First-principles data

calcite CaCO3 (R-3c) (at 5 GPa) was studied in DFT-PBEsol, where its V/N equals 11.5 Å³ per atom. In experiments on CaCO3 (R-3c) at ambient pressure, the volume is 12.27 Å³/atom (diffraction). Within DFT-PBEsol, ordered In2Sb0.5As2.5 (#44) is found to have a minimum optical phonon frequency ω_min at the Γ point (imaginary modes negative) of 27.36 cm-1. Within DFT-PBEsol, BaNi3O4 (#65) is found to have an E_form of -1.24 eV atom⁻¹. Within DFT-HSE06, Mg3Zn3S4Se2 (#156) is found to have a calculated minimum direct band gap of 2.874 eV. In2BiSe (#166) was studied in rev-vdW-DF2, where its minimum optical phonon frequency ω_min at the Γ point (imaginary modes negative) equals 70.42 cm-1. Ba2Sr3Pd (C2/m) was studied in DFT (LDA), where its D(E) averaged from about 0.4 eV below to about 0.4 eV above EF equals 1.062 states/eV per atom. Within PET-OMat-S (machine-learned potential), Sc3Pt2Zn (#123) is found to have a minimum optical phonon frequency ω_min at the Γ point (imaginary modes negative) of 65.84 cm-1. Within MACE-MPA-0 (machine-learned potential), bridgmanite (magnesium metasilicate) is found to have a V/N of 8.4 Å³ per atom. Measurements on MgSiO3 (Pnma) find a volume of 8.14 Å³/atom (298 K, diffraction). Within r²SCAN+SOC, SrAgCuGe2 (#119) is found to have a D(E) averaged from about 0.2 eV below to about 0.2 eV above EF of 0.306 states/eV per atom. Ra2LaSbO6 (#148) was studied in DFT-r2SCAN (remark: doubtful: the cell may not be fully relaxed; without LO-TO splitting), where its highest Γ-point phonon frequency equals 718 cm-1. Within DFT-PBEsol, Ag2CdO4 (#88) is found to have an electron effective mass of 2.78 m_0. Na2LiSb (#225) was studied in PBEsol+D3(BJ) (remark: doubtful: it includes the strain energy of another functional's geometry), where its ΔE_mix vs. Fm-3m Li3Sb and Fm-3m Na3Sb equals 121.2 meV atom⁻¹. Within DFT-r2SCAN, PbGe8Si3 (#156) (+0.75% shear strain between [1-100] and [11-20]) is found to have an E_strain of 0.126 meV atom⁻¹ and a σ_shear of 0.317 GPa. 3R-tungsten disulfide (at 6 GPa) was studied in MACE-MPA-0+D3(BJ) (machine-learned potential), where its V/N equals 16.3 Å³ per atom. Experiment gives WS2 (R3m) at ambient pressure a volume of 17.74 Å³/atom (diffraction). Hg2SbPO4I2 (#6) was studied in r²SCAN+D3(BJ), where its V/N equals 21.7 Å³ per atom. Within DFT-PBEsol, BaSrMg4Cu4 (Cmmm) is found to have a calculated Eg of 0.00 eV. Pd2Cu3 (#12) was studied in DFT-HSE06 (remark: without LO-TO splitting), where its highest Γ-point phonon frequency equals 210 cm-1. Ba2AuCu (Amm2) was studied in HSEsol+SOC, where its calculated Eg equals 0.00 eV. Within DFT-HSE06, BaCaBiTaO6 (#8) (on the lattice of BaSrBiTaO6) (remark: without LO-TO splitting) is found to have a highest Γ-point phonon frequency of 765 cm-1. La2Sb (#129) was studied in DFT-PBEsol, where its D(E) averaged from about 0.2 eV below to about 0.2 eV above EF equals 1.229 states/eV per atom, its unscreened plasma energy averaged over polarisation directions equals 2.719 eV, its intraband plasma energy for polarisation parallel to the basal plane equals 3.020 eV, its unscreened plasma frequency along c equals 1.985 eV, its ρ0λ averaged over transport directions equals 20.74 10⁻¹⁶ Ω m² and its ρ0λ within the basal plane equals 16.97 10⁻¹⁶ Ω m². Within DFT-r2SCAN, Ba2Cd6BiSb (#38) is found to have a minimum optical phonon frequency ω_min at the Γ point (imaginary modes negative) of 30.59 cm-1. RbKCaPbO4 (#10) was studied in DFT-PBEsol (remark: doubtful), where its static dielectric constant ε0 equals 15.6. ScRhCu2 (P4/mmm) was studied in DFT-PBEsol, where its elastic constant C33 equals 210.5 GPa, its elastic constant C44 equals 96.63 GPa, its unscreened plasma energy averaged over polarisation directions equals 3.293 eV, its intraband plasma energy for polarisation parallel to the basal plane equals 3.383 eV, its unscreened plasma frequency along c equals 3.105 eV and its ρ0λ averaged over transport directions equals 28.06 10⁻¹⁶ Ω m². InAl3AsSb3 (#160) (on the lattice of InAl3PSb3) was studied in SevenNet-0 (machine-learned potential) (remark: without LO-TO splitting), where its highest Γ-point phonon frequency equals 310 cm-1. SrB2Se4 (#66) was studied in PET-OMAD-S+D3(BJ) (machine-learned potential), where its E_form equals -0.69 eV atom⁻¹. Within r²SCAN+D3(BJ)-ATM, LuInGa2N4 (I-4) is found to have a minimum optical phonon frequency ω_min at the Γ point (imaginary modes negative) of 135.8 cm-1, a mean high-frequency relative permittivity of 6.160, an isotropically averaged refractive index n(λ → ∞) of 2.482 and a Δn (ne − no) of -0.037. PtTe2 (platinum ditelluride) (#164) was studied in r²SCAN+D3(BJ), where its D(E) averaged from about 0.4 eV below to about 0.4 eV above EF equals 0.372 states/eV per atom and its highest Γ-point phonon frequency of the simulation cell equals 170.9 cm-1. Al2GaSb3 (R3) was studied in DD-r²SCANH, where its calculated Eg equals 1.16 eV. Within AM05, Ca2ZnTe3 (#182) is found to have a V/N of 29.4 Å³ per atom. Within DFT-r2SCAN, AgAu2PSe4 (#23) (at 1.5 GPa) (remark: without LO-TO splitting) is found to have a highest Γ-point phonon frequency of 420 cm-1. Within DFT (LDA), Zn4As2IBr (I-4) (-1.6% biaxial strain in the (100) plane) is found to have a V/N of 24.5 Å³ per atom. Within MACE-MPA-0 (machine-learned potential), MgHg3S2Te2 (#160) (+2% biaxial strain in the (0001) plane, other dimensions held) (remark: without LO-TO splitting) is found to have a highest Γ-point phonon frequency of 254 cm-1.